Calculated properties

According to HSE06 hybrid DFT, half-Heusler YPtSb has a theoretical band gap of 0.86 eV. In experiments on it, the band gap is 0.16 eV (high-temperature resistivity). According to B3LYP, CrCl2 (Pnnm) has a theoretical band gap of 4.19 eV. At the r²SCAN+rVV10 level, wurtzite ZnS (#186) shows a cohesive energy of 3.35 eV per atom. In the lab, ZnS (β, F-43m) shows a cohesive energy of 3.17 eV per atom (298 K). According to BEEF-vdW, lacunar spinel GaV4Se8 (#216) has a theoretical band gap of 0.00 eV. Experiment gives it a band gap of 0.17 eV (cubic lacunar spinel, single crystal, 300 K, infrared reflectivity). At the AM05 level, rock-salt CrN (#225) shows a bulk modulus of 279 GPa. When it is measured, the bulk modulus is 257 GPa (powder, 300 K, synchrotron X-ray diffraction in a large-volume press). At the SCAN level, C15 HfMo2 shows a formation energy of -0.14 eV/atom. In experiments on it, the formation enthalpy is -19.2 kJ/mol (powder, high-temperature direct synthesis calorimetry). According to r2SCAN meta-GGA, URu2Si2 (#139) has a spin moment of U of 2.26 μB. Experiment gives it an ordered moment of 0.03 μB (for U, low temperature ordered moment). At the revTPSS level, 1T-ZrSe2 (#164) shows a volume of 26.0 Å³/atom. At the QSGW with the vertex level, SrB6 (Pm-3m) (on the HSE06 structure) shows a theoretical band gap of 0.85 eV. In experiments on it, the band gap is 1.0 eV (cubic hexaboride (CaB6 type), 20 K, ARPES). According to LAK, L12 ScRh3 has a lattice constant a of 3.962 Å. Experiment gives ScRh3 (Pm-3m) a = 3.903 Å (polycrystal). According to OFR2, Ni2NbAl (Fm-3m) has a magnetic moment of 0.00 μB/atom. According to BLYP, BaZnF4 (#36) has an elastic constant C33 of 69.7 GPa, an elastic constant C44 of 14.5 GPa and an elastic constant C66 of 24.2 GPa. At the SCAN level, chalcopyrite AgAlTe2 shows a lattice constant a of 6.332 Å and a lattice constant c of 12.073 Å. When it is measured, a = 6.309, c = 11.85 Å (chalcopyrite, 298 K). According to vdW-DF3-opt2, rock-salt EuTe (#225) has a longitudinal speed of sound of 3.24 km/s, a transverse speed of sound of 1.93 km/s and a Debye temperature of 190 K. In experiments on it, the Debye temperature is 189 K (single crystal, from elastic constants, from ultrasonic elastic constants at 77.6 K). At the vdW-DF3-opt2 level, AlB2-type VB2 (#191) shows a lattice constant a of 2.986 Å and a lattice constant c of 3.014 Å. Experiment gives it a = 3, c = 3.06 Å (C32). According to r2SCAN meta-GGA, Cs2PdSe8 (#142) has a formation energy of -0.59 eV/atom.